Computed values

Q: What does PET-OMat-S (machine-learned potential) give for ScAu3 (Pmmn)?
A: The volume is 18.3 A^3/atom.

Task: estimate the r²SCAN result for ordered In₀.₂₅Ga₀.₅Al₀.₂₅P (P3m1, trigonal).
Answer: volume 21.6 A^3/atom

Task: estimate the PET-OMat-S+D3(BJ) (machine-learned potential) result for Cs2Na3Br5 (C2/m).
Answer: volume 34.4 A^3/atom

Task: estimate the GGA-PBEsol result for Cu3Ag (C2/m) (remark: doubtful: it relaxed to a cell whose proportions differ from the given one's by over 8%).
Answer: volume 12.7 A^3/atom

Q: What does MACE-MPA-0 (machine-learned potential) give for the Mg-Pt-Sn compound Mg₂PtSn (P4/mmm, tetragonal)?
A: The volume is 19.6 A^3/atom.

Task: estimate the HSE06+D3 result for Sn2Se3Te (Pm).
Answer: volume 28.1 A^3/atom

Task: estimate the MACE-MPA-0 (machine-learned potential) result for Zr₃Ni₄Si₄ (zirconium nickel silicide) (Immm, orthorhombic).
Answer: volume 14.4 A^3/atom

Q: What does Stillinger-Weber (force field) give for HgZn₂STeSe (Cm, monoclinic)?
A: The volume is 25.2 A^3/atom.

Task: estimate the GGA-PBEsol result for SnF₃ (tin fluoride) (Fm3̄m, cubic).
Answer: volume 20.5 A^3/atom

Q: What does MACE-MPA-0 (machine-learned potential) give for CaTaN₂ (calcium tantalum nitride) (R3̄m, rhombohedral)?
A: The volume is 12.2 A^3/atom.

Q: What does MACE-MPA-0 (machine-learned potential) give for Ta₂IrNiSi₄ (tantalum iridium nickel silicide) (Pm, monoclinic) (remark: doubtful: it relaxed to a cell whose proportions differ from the given one's by over 8%)?
A: The volume is 14.5 A^3/atom.

Task: estimate the GGA-PBEsol result for the Pd-Cu compound PdCu₈ (I4/mmm, tetragonal).
Answer: volume 11.7 A^3/atom

Q: What does PET-OMat-S (machine-learned potential) give for ordered Pb₂Zn₀.₅Cd₀.₅SnTe₄ (I4/mmm, tetragonal)?
A: The volume is 33.2 A^3/atom.

Task: estimate the GGA-PBEsol result for Ti₆MnP₂ (titanium manganese phosphide) (P6̄2m, hexagonal).
Answer: volume 14.3 A^3/atom

Experimentally, Zr3Fe (Cmcm) has a volume of 20.09 Å³/atom (diffraction).
Task: estimate the SevenNet-0 (machine-learned potential) result for the Zr-Fe compound Zr₃Fe (Cmcm, orthorhombic).
Answer: volume 20.0 A^3/atom

Task: estimate the MACE-MPA-0 (machine-learned potential) result for CaMgY2 (P4/mmm).
Answer: volume 32.3 A^3/atom

Task: estimate the HSE result for PbB₂Se₄ (I422, tetragonal).
Answer: volume 22.3 A^3/atom

Q: What does HSE give for Ti4MoWP4 (P4/m)?
A: The volume is 13.9 A^3/atom.

Q: What does r²SCAN give for L12 CoNi₃?
A: The volume is 10.6 A^3/atom.

Q: What does PET-OMat-S (machine-learned potential) give for Ti4Mn2Rh4Au2Al3Ga (Fmm2)?
A: The volume is 14.4 A^3/atom.

Q: What does GGA-PBEsol give for the La-Ru-Ni-Ga compound LaRuNiGa₂ (P4/nmm, tetragonal)?
A: The volume is 17.7 A^3/atom.

Task: estimate the EAM (force field) result for the Ti-Cu-Ni compound Ti₁₂CuNi₃ (I4/mmm, tetragonal).
Answer: volume 16.0 A^3/atom

Task: estimate the GGA-PBEsol result for Ca₂Ag₈BiSb (calcium silver bismuth antimonide) (P4̄m2, tetragonal).
Answer: volume 20.5 A^3/atom

Q: What does r²SCAN give for YSc₃Al₄O₁₂ (yttrium scandium aluminum oxide) (Pm, monoclinic)?
A: The volume is 9.5 A^3/atom.

Q: What does r²SCAN give for ordered ZnSi₀.₅Ge₀.₅P₂ (I4̄, tetragonal)?
A: The volume is 19.4 A^3/atom.

Task: estimate the GGA-PBEsol result for ZrMo₂B₄ (zirconium molybdenum boride) (Immm, orthorhombic).
Answer: volume 10.1 A^3/atom

Task: estimate the PET-OMat-S (machine-learned potential) result for the Sr-Ca-Mg-Ag compound Sr₄Ca₄Mg₃Ag (P1, triclinic).
Answer: volume 39.5 A^3/atom

Task: estimate the HSE result for LuVO3 (Pnma).
Answer: volume 10.9 A^3/atom

Task: estimate the MACE-MPA-0 (machine-learned potential) result for YFe2AsP (Fmm2).
Answer: volume 14.7 A^3/atom

Task: estimate the r²SCAN result for TaNb3Co12 (Im-3m).
Answer: volume 11.7 A^3/atom

Task: estimate the PET-OMat-S (machine-learned potential) result for Sn₅GeSi₅C (Cm, monoclinic).
Answer: volume 24.6 A^3/atom

Q: What does GGA-PBEsol give for Cr3Pt3Au2 (Cmmm) (remark: not the ground state)?
A: The volume is 15.0 A^3/atom.